When Fe13Ti7O30 [P1] is calculated with r2SCAN+U, the V/N is 10.4 Å^3/atom.

We ran r2SCAN+rVV10 on rhombohedral Ge3 Te4 [R-3m] and found that its V/N is 27.2 Å^3/atom.

When monoclinic O8 Sm1 Tl1 W2 [C2/c] is calculated with r2SCAN, the V/N is 13.7 Å^3/atom. In experiments on it, the volume is 13.82 Å³/atom (diffraction).

We ran HSE06 on rhombohedral CaZrO3 (calcium zirconium oxide) [R-3] and found that its V/N is 13.6 Å^3/atom. In experiments on CaZrO3 (Pm-3m), the volume is 12.99 Å³/atom (diffraction).

We ran r2SCAN on orthorhombic Gd1 I1 Se1 [Pmmn] and found that its V/N is 38.6 Å^3/atom.

We ran r2SCAN+rVV10 on Ag2HgGeSe4 [I-42m] and found that its V/N is 26.1 Å^3/atom.

We ran r2SCAN on tetragonal Co8 Cu1 Ni23 [P4/mmm] and found that its V/N is 10.7 Å^3/atom.

When tetragonal Ca1 Cu4 Mg8 [I4/mmm] is calculated with r2SCAN, the V/N is 18.8 Å^3/atom.

When monoclinic Ca1 F5 Y1 [C2/c] is calculated with r2SCAN, the V/N is 12.6 Å^3/atom.

We ran r2SCAN+rVV10 on monoclinic Mg3 S2 Se1 [Cc] and found that its V/N is 23.6 Å^3/atom.

When tetragonal Ni2 Sc2 Sn1 [P4/mbm] is calculated with r2SCAN, the V/N is 16.8 Å^3/atom. In experiments on it, the volume is 17.00 Å³/atom (diffraction).

We ran r2SCAN on A15 V3Pt and found that its V/N is 13.8 Å^3/atom. Measurements on it find a volume of 13.95 Å³/atom (diffraction).

When cubic O4 Pd3 Pr1 [Pm-3n] is calculated with r2SCAN, the V/N is 12.8 Å^3/atom.

When monoclinic Cr1 O6 Sr2 W1 [C2/m] is calculated with r2SCANh, the V/N is 11.9 Å^3/atom.

When Cs16IF15 [Fm-3m] is calculated with r2SCAN, the V/N is 26.4 Å^3/atom.

We ran r2SCAN+rVV10 on monoclinic Al31 Bi16 Fe1 Sb16 [C2] and found that its V/N is 30.4 Å^3/atom.